{"compound": "SrHfO3", "space_group": "R-3", "method": "DFT-PBEsol", "remark": "doubtful", "lattice thermal conductivity along the c axis at 300 K [W/(m K)]": 5.554, "experimental value": "SrHfO3 (perovskite, Pnma): thermal conductivity 5.2 W/(m K) (polycrystal, 298 K)"}
{"compound": "Nb2Ca3O8", "space_group": "C2/m", "method": "DFT-PBEsol", "volume [Å³ per atom]": 14.4}
{"compound": "CuYSe2", "space_group": "R-3m", "method": "DFT-PBEsol", "calculated smallest direct gap [eV]": 2.033}
{"compound": "AgRhMo6", "space_group": "Pm-3", "method": "PET-OMat-S (machine-learned potential)", "longitudinal speed of sound in a polycrystal [km/s]": 5.440, "transverse speed of sound in a polycrystal [km/s]": 2.474, "elastic Debye temperature [K]": 331.6}
{"compound": "ZnGeP2", "space_group": "P-4m2", "system": "under biaxial strain of +1% in the (001) plane", "method": "MN12-SX", "calculated smallest direct gap [eV]": 0.708, "experimental value": "unstrained ZnGeP2 (I-42d): smallest direct gap 2.34 eV (300 K, reflectance spectra)"}
{"compound": "AlZnAsS", "space_group": "R3m", "system": "under biaxial strain of -1.2% in the (0001) plane", "method": "WC", "volume [Å³ per atom]": 21.1}
{"compound": "Mg7CdO8", "space_group": "P3m1", "method": "DFT-HSE06", "volume [Å³ per atom]": 12.3}
{"compound": "LaNaS2", "space_group": "R-3m", "method": "MACE-MPA-0 (machine-learned potential)", "volume [Å³ per atom]": 26.1}
{"compound": "2H-WSe2", "method": "HSE06+D3(BJ)", "calculated smallest direct gap [eV]": 1.944, "experimental value": "smallest direct gap 1.69 eV (0 K, reflectance of the A exciton)"}
{"compound": "Ge2Si", "space_group": "I4_1/amd", "method": "WC", "calculated band gap [eV]": 0.41}
{"compound": "AuCa2As", "space_group": "Fm-3m", "method": "optB88-vdW", "remark": "without LO-TO splitting", "top optical phonon [cm⁻¹]": 190}
{"compound": "BiZnSrNa", "space_group": "F-43m", "method": "SevenNet-0 (machine-learned potential)", "energy of formation [eV per atom]": -0.42}
{"compound": "In3AsS3", "space_group": "Cm", "system": "uniaxial [001] strain of +4.5%, laterally clamped", "method": "DFT-HSE06", "lowest optical phonon at the zone centre (negative if imaginary) [cm⁻¹]": 40.67}
{"compound": "Ba2PdLi", "space_group": "R3m", "method": "DFT-HSE06", "density of states within about 0.2 eV of the Fermi level [states/eV per atom]": 0.896, "mean Fermi velocity [10⁵ m/s]": 3.026}
{"compound": "Ba2Lu2O5", "space_group": "P4/mmm", "method": "DFT-r2SCAN", "remark": "doubtful", "hole mass (harmonic mean over directions) [m_e]": 1.379}
{"compound": "MgSe", "space_group": "R3m", "system": "-0.8% uniaxial strain along [1-100]", "method": "PET-MAD-S 1.6+D3(BJ) (machine-learned potential)", "lowest optical phonon at the zone centre (negative if imaginary) [cm⁻¹]": 48.88, "mean lattice thermal conductivity at 300 K [W/(m K)]": 16.80, "lattice thermal conductivity across the c axis at 300 K [W/(m K)]": 17.86, "lattice thermal conductivity along the c axis at 300 K [W/(m K)]": 14.68, "mean lattice thermal conductivity at 300 K with a single isotope of each element [W/(m K)]": 18.28}
{"compound": "Ag2MgSiSe4", "space_group": "I-4", "system": "at the lattice parameters of MgAg2SiS4", "method": "DFT-PBEsol", "remark": "without LO-TO splitting", "top optical phonon [cm⁻¹]": 457}
{"compound": "CrNbC2", "space_group": "P4/mmm", "method": "mBEEF", "volume [Å³ per atom]": 10.3}
{"compound": "Mo2V3", "space_group": "I4/mmm", "method": "HSE12+SOC", "volume [Å³ per atom]": 13.8}
{"compound": "Pd4TiMg3", "space_group": "P4/mmm", "method": "DFT-r2SCAN", "density [g/cm³]": 7.154, "mean distance to the nearest neighbour [Å]": 2.717, "lattice constant a [Å]": 3.114, "lattice constant c [Å]": 13.08, "mean distance from the Ti site to its 14 nearest neighbours [Å]": 2.885}
{"compound": "Mo6GeSi", "space_group": "Pm-3", "method": "DFT-HSE06", "calculated band gap [eV]": 0.00}
{"compound": "CdBeGe2P4", "space_group": "I-4", "method": "PET-OMAD-S (machine-learned potential)", "shear modulus (Hill average) [GPa]": 43.02, "Young's modulus (Hill average) [GPa]": 109.3, "elastic constant C11 [GPa]": 118.7, "elastic constant C12 [GPa]": 60.13, "elastic constant C13 [GPa]": 59.26, "elastic constant C33 [GPa]": 120.5}
{"compound": "LaCu2Si3", "space_group": "P6/mmm", "method": "SG4", "lowest optical phonon at the zone centre (negative if imaginary) [cm⁻¹]": 111.1}
{"compound": "Zn4HgTe5", "space_group": "I-4m2", "method": "DFT-r2SCAN", "calculated band gap [eV]": 1.14}